HSE06 hybrid DFT run on CaZn3Se4 [I-42m] finished: volume = 26 Å³/atom
r2SCAN+rVV10 run on ordered Ga0.2Al0.8Sb [I-4, #82], (130) slab finished: surface energy = 0.8 J/m2
r2SCAN meta-GGA run on KGdTe2 [R-3m] finished: largest atomic moment = 7.03 μB, magnetisation = 0.00 T, lead of parallel spins over the best other order = -1 meV per magnetic atom
r2SCAN meta-GGA run on Sc2Ru12P7 [P-6, #174] finished: magnetic moment = 0.0 μB/atom
r2SCAN+rVV10 run on Na2[B(OH)4]Cl [P4/nmm, #129] finished: shear modulus = 24 GPa, Young's modulus = 60 GPa
vdW-DF3-opt2 run on Ba2Sn [Pnma, #62] finished: formation energy = -0.7 eV/atom
r2SCAN meta-GGA run on ZrWMo [Imma, #74] finished: volume = 18 Å³/atom
r2SCAN, from the optical spectrum run on Mn6Ga2C [P4/mmm, #123] finished: plasma energy of the free electrons = 3.45 eV
HSE06 hybrid DFT run on 2H delafossite silver aluminum oxide (remark: without LO-TO splitting) finished: highest zone-center phonon = 819 cm-1 [experiment: AgAlO2 (3-layer polytype, R-3m): highest zone-centre phonon 711 cm⁻¹ (powder, Raman)]
r2SCAN meta-GGA run on Y4ZrN5 [I4/m, #87] finished: bulk modulus = 187 GPa
HSE06 hybrid DFT run on LiBaSbS3 [Pbam, #55] finished: computed least direct gap = 2.84 eV, computed band gap with spin-orbit coupling = 2.75 eV
r2SCAN+rVV10 run on ordered InSb0.5P0.5 [P-4m2, #115], temperature: 300 finished: lattice thermal conductivity along c at 300 K by the Boltzmann equation in r2SCAN = 6.87 W/(m K)